DFT results

Experiment gives unstrained MgTe (β, wurtzite, P63mc) a band gap of 3.49 eV (direct). DFT (PBE) gives wurtzite MgTe (at a (0001) biaxial strain of -0.5%) a calculated largest energy gap near the Fermi level of 2.375 eV and a calculated gap between the highest occupied and lowest unoccupied levels of 2.375 eV.
DFT (PBEsol) predicts that palladium on the nickel site in Co2NiAl (I4/mmm) (1/8 substitution) (remark: doubtful) has a total spin magnetic moment of the cell of 20.97 μ_B.
PBEsol+D3 gives the (11-20) ordered Cd0.6Hg0.4S0.8Se0.2 surface (R3m) (film thickness 8.5 Å) an E_vac − E_CBM of 4.33 eV.
PET-MAD-S 1.6+D3(BJ) (machine-learned potential) gives GaAlPSb (R3m) an arithmetic mean of the Voigt and Reuss shear moduli of 35.94 GPa, an aggregate Young's modulus Y (VRH) of 91.19 GPa, a stiffness matrix element C11 of 117.5 GPa, a stiffness matrix element C12 of 41.00 GPa, a stiffness matrix element C13 of 34.23 GPa and a stiffness matrix element C33 of 138.3 GPa.
DFT (r2SCAN) predicts that the (100) o-HfO2 surface (Pca21) (film thickness 7.9 Å) (remark: doubtful: it includes the strain energy of another functional's geometry) has a surface energy of 1.53 J m⁻².
DFT (PBE) gives the (110) B2 ScCd surface (film thickness 9.9 Å) (remark: doubtful: it includes the strain energy of another functional's geometry) a surface energy of 1.13 J m⁻².
DFT (r2SCAN) predicts that potassium on the rubidium site in Rb2ZnNiCl6 (P-3) (1/6 substitution) has a total spin magnetic moment of the cell of 5.999 μ_B and a maximum spin magnetic moment on a single atom of 1.576 μ_B.
DFT (PBE) gives nitrogen on the oxygen site (site 3 of 3) in Pb2ZrGeO6 (I4mm) (16.7% N doping) a total spin magnetic moment of the cell of 0.929 μ_B and a maximum spin magnetic moment on a single atom of 0.793 μ_B.
DFT (r2SCAN) predicts that the (010) surface of PtPd5Si3 (Amm2) (16.7 Å film) has a N(E) within ~0.2 eV of E_F of 0.207 states/eV per atom.
DFT (PBEsol) predicts that the (11-20) rhombohedral perovskite BiAlO3 surface (film thickness 10.7 Å) has an E_vac − E_CBM of 3.80 eV.
DFT (PBE) predicts that Al2AsBi (R3m) has a unit cell dimension a of 4.293 angstrom, a cell length c of 21.14 angstrom, a volumetric mass density of 4.989 g/cm3, a mean nearest-neighbor separation of 2.566 angstrom and a shortest nearest-neighbor distance of 2.492 angstrom.
SevenNet-l3i5 (machine-learned potential) predicts that bismuth on the selenium site in a sheet of TaSe2 (1/24 substitution) has an energy of substitution of 1.40 eV.
PBE+D3(BJ) predicts that a neutral Se-on-S antisite in ZrSSe (P-6m2) (24-atom cell) has a N(E) within ~0.4 eV of E_F of 0.255 states/eV per atom.
PBE+D3(BJ) predicts that a neutral sulfur vacancy defect (site 4 of 4) in ordered Hf0.75Zr0.25S2 (C2/m) (24-atom cell, μ_i = μ_i(pure element)) has a formation energy E_f of 3.97 eV.
When KY2CuS4 (Cmcm) is measured, a = 3.947, b = 13.345, c = 13.668 Å (diffraction, on the paper's own axes). DFT (PBEsol) gives KY2CuS4 (Cmcm) a unit cell dimension a of 3.901 angstrom, a cell length b of 13.32 angstrom and a cell length c of 13.51 angstrom.
Measurements on CsPbI3 (Pnma) find a formation enthalpy of -538.9 kJ/mol (solution calorimetry in DMSO). DFT (PBE) gives gamma-CsPbI3 a formation energy from the elements of -1.18 eV/atom.